Computed values

Task: estimate the optPBE-vdW result for ScPd2Ga4 (space group R-3m, No. 166).
Answer: average volume per atom 17.4 A^3/atom

Task: estimate the HSE06+D3 result for CCl3F3Si (space group C2/m, No. 12).
Answer: unit-cell parameter a 11.88 Å, unit-cell edge length b 9.380 Å, c lattice constant 6.328 Å, calculated density 1.917 g cm⁻³, mean nearest-neighbor separation 1.669 Å and β (conventional cell) 92.58 °
In experiments on it, a = 11.644, b = 9.383, c = 6.227 Å (single crystal, single-crystal X-ray diffraction, on the paper's own axes).

Task: estimate the r2SCAN result for Fe2AuNi4 (space group Imm2, No. 44).
Answer: ΔE_f 0.02 eV atom⁻¹

Q: What does PET-OMat-S (machine-learned potential) give for CuAu-ordered Ga2PAs ((001) in-plane biaxial strain of +2%)?
A: The average volume per atom is 22.8 A^3/atom.

Q: What does r2SCAN give for BiGaN2 (space group P3m1, No. 156) (3 GPa)?
A: The unit-cell parameter a is 3.313 Å, the c lattice constant is 6.507 Å, the calculated density is 8.234 g cm⁻³, the mean nearest-neighbor separation is 2.044 Å and the average distance from the Bi site to its 4 nearest neighbors is 2.408 Å.

Task: estimate the DD-r2SCANH result for Rb2MnCl6 (space group Fm-3m, No. 225) (parallel spin alignment).
Answer: magnetic moment per atom 0.33 μB/atom

Task: estimate the r2SCAN+rVV10 result for Ag2CoSnS4 (space group I-4, No. 82) ((001)-plane biaxial strain: +1%, cell clamped out of plane).
Answer: magnetic moment per atom 0.00 μB/atom

Task: estimate the PBEsol result for Co2AuSn (space group P4/mmm, No. 123) ((100) in-plane biaxial strain of +2%).
Answer: c lattice constant 3.591 Å, calculated density 12.56 g cm⁻³, mean nearest-neighbor separation 2.658 Å, smallest first-neighbour distance of gold 2.658 Å, longest Au bond length in the first coordination shell 2.826 Å and perpendicular strain ε_⊥ along the (100) normal -1.824 %